At the DFT (r2SCAN) level, Ca3Pr3Th2Zn4 (P4/mmm, No. 123) (remark: 4f levels left out) shows a calculated VBM–CBM gap of 0.0 eV.

At the DFT (r2SCAN) level, cubic perovskite SrNbO3 (Pm-3m) shows an optical transmission window width above the lowest-energy plasmon of 0.51 eV, a width of the hyperbolic energy window of 0.00 eV, a C*ab of 86, a L* value of 67, an a* (+ red, − green) of 47 and a CIE b* of 72.

In the lab, In0.5Ga0.5P (alloy, F-43m) shows a band gap of 1.9 eV (295 K). According to hybrid DFT (HSE06), ordered In0.5Ga0.5P (Pmn21, No. 31) has a calculated VBM–CBM gap of 1.7 eV.

At the DFT (r2SCAN) level, GaGe2Mo (P42/mnm, No. 136) shows a bulk elastic modulus of 118 GPa.

At the DFT (r2SCAN) level, Li2O3Si (C2/m, No. 12) shows a bulk elastic modulus of 151 GPa.

According to r²SCAN with the coupling to phonons, Nb3TiZn (I4mm, No. 107) (spin-orbit: if heavy) has a Sommerfeld coefficient γ (r2SCAN, SOC-corrected where applicable) of 31.05 mJ/(mol K²).

According to DFT (r2SCAN), Co13Ti16 (I-43m, No. 217) has a magnetic moment of 0.0 μ_B/atom.

At the G0W0 from HSE06 level, HfPd2S6 (R-3m, No. 166) (start: HSE06, carriers: electrons) shows a minimum eigenvalue of the G0W0 electron effective mass tensor of 0.45 m_0, an electron effective mass m* from one-shot GW along the axis of largest mass of 1.18 m_0, an assured G0W0 electron DOS effective mass of 2.02 m_0, a G₀W₀ conduction-band complexity factor of 7.3 and an assured electron complexity factor (G0W0) of 6.8.

According to r²SCAN+U, Ca2CuO6Te (P-1, No. 2) has a shear modulus G of 59 GPa and a Young's modulus of 152 GPa.

According to HSE06+D3, AlSiS (R-3m) (temperature: 300) has a c-axis lattice thermal conductivity at 300 K from the Boltzmann transport equation with HSE06 of 4.17 W/(m·K).

According to AMSET (on r²SCAN's bands), Ga5P3Se3 (Pmc21, No. 26) (wavelength: 430, thickness: 400, diameter: 20, bias: 0.8, gap: HSE06, bands: semilocal, shift: 0.07) (remark: with an input set by hand) has an electron mobility in the photodiode of 207.2 cm² V⁻¹ s⁻¹ and a μh (photodiode) of 39.3 cm² V⁻¹ s⁻¹.

At the DFT (r2SCAN) level, CdO5Ti2 (Cmcm, No. 63) shows a mean atomic volume of 12 Å³ per atom.

At the rev-vdW-DF2 level, Ag4Cl (Cmcm, No. 63) shows a mean atomic volume of 19 Å³ per atom.

According to r²SCAN+rVV10, Hg2Sn17 (Fd-3m, No. 227) has a bulk elastic modulus of 41 GPa.

At the r²SCAN+rVV10 level, Bi2RuTe4 (R-3m, No. 166) shows a bulk elastic modulus of 38 GPa.

According to DFT (r2SCAN), N2O4Ta2Ti (P42/mnm, No. 136) has a shear modulus G of 126 GPa and a Young's modulus of 324 GPa.

According to DFT (r2SCAN), In5S7 (C2/m, No. 12) has a crystallographic density Dx of 4.83 g/cc, an energy relative to competing phases of 84 meV per atom, an atomization energy per atom of 3.40 eV atom⁻¹ and a DOS(EF) of 0.09 per eV per atom.

At the MPB, on r²SCAN+rVV10 with the gap of G0W0 from r²SCAN level, B6NaSi (Cmce, No. 64) (gap: G0W0) shows a shortest wavelength with anomalous dispersion in a waveguide of 545 nm.

According to DFT (r2SCAN), AgUS3 (Pnma) has a crystallographic density Dx of 6.51 g/cc, an energy relative to competing phases of 81 meV per atom and an atomization energy per atom of 4.51 eV atom⁻¹.

At the derived from AMSET without the carriers' screening of phonons (r²SCAN's bands fitted to HSE06's, with spin-orbit coupling), and from the phonons' Boltzmann equation (r²SCAN+rVV10) level, YTa3S6 (P6322) (temperature: 300) shows a dimensionless figure of merit at 900 K, optimized over hole concentration, with the phonon thermal conductivity scaled from 300 K of 0.36.

According to DFT (r2SCAN), NaScSi (P4/nmm, No. 129) has a shear modulus G of 14 GPa and a Young's modulus of 37 GPa.

At the r²SCAN+rVV10 level, a (031) slab of BClF6 (Amm2, No. 38) (remark: perhaps lowered by a distortion) shows a surface energy of 0.2 J m-2.

According to hybrid DFT (HSE06), As4Li2Na3NbNiSr (P1, No. 1) has a calculated minimum direct energy gap of 1.14 eV.

At the r²SCAN+U level, FeKO4Pt (P2/m, No. 10) shows a magnetic moment of 0.0 μ_B/atom.

At the r²SCAN+U with independent particles and HSE06's gap, where absorption reaches 1 per μm level, Nb2O9V4 (P-3c1, No. 165) (gap: HSE06, wavelength: 589, thickness: 30) shows an optical absorption edge taken at α = 1 μm⁻¹ of 1.74 eV.

According to hybrid DFT (HSE06), GaO3V (P-1, No. 2) (temperature: 300) (remark: without scattering by spins) has a lattice contribution to the thermal conductivity at 300 K, maximum over all directions (Boltzmann transport, HSE06) of 40.22 W/(m·K), an orientation-averaged phonon thermal conductivity at 300 K excluding phonon-isotope scattering (BTE with the HSE06 hybrid functional) of 26.50 W/(m·K), a lattice contribution to the a-axis thermal conductivity at 300 K (HSE06 + BTE) of 40.20 W/(m·K), a lattice contribution to the thermal conductivity along b at 300 K (Boltzmann transport, HSE06 hybrid functional) of 19.99 W/(m·K) and a c-axis lattice thermal conductivity at 300 K from the Boltzmann transport equation with HSE06 of 19.82 W/(m·K).

At the DFT (r2SCAN) level, a (311) slab of Ag2Na (Fd-3m, No. 227) shows a surface energy of 0.7 J m-2.

At the hybrid DFT (HSE06) level, Li4MoO5 (P-1) shows an IR intensity of the strongest mode (HSE06) of 785 km/mol per formula unit, a total IR intensity per unit volume (HSE06) of 96.60 km/mol per Å³, a relative contribution of the most intense peak to the total infrared intensity at the HSE06 level of 9 % and an ω_max(Γ) in HSE06 without LO-TO splitting of 852 cm⁻¹.

At the r²SCAN+rVV10 level, ThZr6Ni7In3PbBi3 (R3) (temperature: 300) shows a r2SCAN BTE lattice thermal conductivity along c at 300 K of 5.72 W/(m·K).

According to DFT (r2SCAN), a (010) slab of Cu2In3Pt3 (Cmcm, No. 63) has a surface energy of 1.1 J m-2.

According to r²SCAN+U, IrWO6 (R-3) has a maximum local moment m_max of 0.63 μ_B, a magnetic polarization J of 0.00 T, an abs(P(EF)) of 0.00 % and a min(E_non-FM) − EFM of -83 meV per magnetic atom.

At the DFT (r2SCAN) level, cubic HfMo2O8 (P213, No. 198) shows an orientation-averaged dn/dp of 4.89 10⁻³ per GPa, a stress-optical constant C_max of 8.03 per TPa, a highest AO figure of merit for longitudinal acoustic waves of 2.20 10⁻¹⁵ s³/kg and a max. Brillouin FOM (n⁷p²/ρv) of 126.2 10⁻⁹ m² s/kg.